Pt (space group Fm-3m), +3% biaxial strain in the (001) plane
functional: PBEsol
volume: 15.2 Å³ per atom
observed: unstrained Pt (Fm-3m): volume 15.09 Å³/atom (diffraction)

dolomite-type SrB2SnO6 (space group R-3)
functional: HSE06@PBE
theoretical band gap: 5.70 eV

LiI (space group Fm-3m), at 2 GPa
functional: PBE0@PBE
theoretical smallest direct gap: 6.325 eV
observed: LiI (Fm-3m) at ambient pressure: band gap 5.9 eV

B2 RhAl (space group Pm-3m)
functional: PBEsol
shear modulus (Hill average): 104.5 GPa
Young's modulus (Hill average): 269.4 GPa
elastic constant C11: 328.8 GPa
elastic constant C12: 154.6 GPa
elastic constant C44: 118.0 GPa
highest zone-centre vibration of the computed cell: 341.0 cm⁻¹

NaInO₂ (space group R-3m, rhombohedral), +3.6% isotropic strain within the (0001) plane
functional: SevenNet-l3i5 (machine-learned potential)
volume: 13.6 Å³ per atom

rock-salt SrSe (space group Fm-3m), at 4 GPa
functional: PBEsol
remark: without LO-TO splitting
top optical phonon: 159 cm⁻¹
observed: SrSe (Fm-3m) at ambient pressure: zone-centre TO phonon 141 cm⁻¹

TiHfCN (space group P3m1, trigonal)
functional: PBEsol
volume: 10.8 Å³ per atom

chalcopyrite AgAlTe₂
functional: PET-OMAD-S (machine-learned potential)
energy of formation: -0.28 eV per atom

TiAl₂ (space group P-3m1, trigonal)
functional: PBEsol
resistivity times mean free path, ρλ (in the basal plane): 6.943 10⁻¹⁶ Ω m²
resistivity times mean free path, ρλ (along c): 9.982 10⁻¹⁶ Ω m²

cristobalite-like BPO₄, +1.5% isotropic strain within the (001) plane
functional: HSE06@PBE
theoretical band gap: 9.50 eV

CdCl₂ (space group R-3m, rhombohedral), at 6 GPa
functional: PBE+D3(BJ)
change in volume: -15.00 %

LiMgPtSn (space group F-43m, cubic)
functional: LDA (VWN)
theoretical band gap: 0.00 eV

NiAs-type SnCu (space group P6₃/mmc, hexagonal)
functional: PBEsol+SOC
density of states within about 0.2 eV of the Fermi level: 0.311 states/eV per atom
mean Fermi velocity: 11.10 10⁵ m/s

TaRuRhAl (space group P4mm, tetragonal)
functional: r²SCAN
density of states within about 0.2 eV of the Fermi level: 0.551 states/eV per atom
mean Fermi velocity: 4.573 10⁵ m/s
Drude plasma energy (mean over directions): 4.990 eV
Drude plasma energy (in the basal plane): 4.859 eV
Drude plasma energy (along c): 5.242 eV
resistivity times mean free path, ρλ (mean over directions): 10.59 10⁻¹⁶ Ω m²

YNi2Si2 (space group I4/mmm)
functional: r²SCAN
density of states within about 0.2 eV of the Fermi level: 0.582 states/eV per atom
Drude plasma energy (mean over directions): 5.067 eV
Drude plasma energy (in the basal plane): 4.586 eV
Drude plasma energy (along c): 5.912 eV
resistivity times mean free path, ρλ (mean over directions): 10.39 10⁻¹⁶ Ω m²
resistivity times mean free path, ρλ (in the basal plane): 11.76 10⁻¹⁶ Ω m²

YPb₃S₄ (space group Pm-3m, cubic)
functional: PET-OMAD-S (machine-learned potential)
transverse speed of sound in a polycrystal: 1.710 km/s
elastic Debye temperature: 197.4 K

B19 WIr (space group Pmma, orthorhombic), +1.5% isotropic strain within the (001) plane
functional: r²SCAN
volume: 15.2 Å³ per atom
observed: unstrained WIr (Pmma): volume 14.78 Å³/atom (diffraction)

zinc-blende CdS (space group F-43m)
functional: LDA
theoretical smallest direct gap: 1.155 eV
observed: band gap 2.42 eV (sphalerite, 298 K)

ordered Ta₀.₅Nb₀.₅N (space group P-6m2, hexagonal)
functional: r²SCAN
theoretical band gap: 0.00 eV

fcc Cd
functional: r²SCAN
volume: 21.9 Å³ per atom
observed: Cd (P63/mmc): volume 21.59 Å³/atom (diffraction)

cubic BAs (space group F-43m, cubic), at 2.5 GPa
functional: PBE
mean electron mass: 0.30 electron masses

B4AsN3 (space group P-43m)
functional: PBEsol
density: 4.325 g/cm³
mean distance to the nearest neighbour: 1.688 Å
lattice constant a: 3.947 Å
mean distance from N to its 4 nearest neighbours: 1.661 Å
mean distance from As to its 4 nearest neighbours: 1.877 Å

Ge₂SiC (space group P-4m2, tetragonal), -3% isotropic strain within the (001) plane
functional: PBEsol
density of states within about 0.2 eV of the Fermi level: 0.110 states/eV per atom
shear modulus (Hill average): 69.35 GPa
Young's modulus (Hill average): 176.7 GPa
elastic constant C11: 212.6 GPa
elastic constant C12: 82.55 GPa
elastic constant C13: 87.96 GPa

rock-salt ScN (space group Fm-3m), at 6 GPa
functional: PET-OMat-S (machine-learned potential)
volume: 11.2 Å³ per atom
observed: ScN (Fm-3m) at ambient pressure: volume 11.39 Å³/atom (diffraction)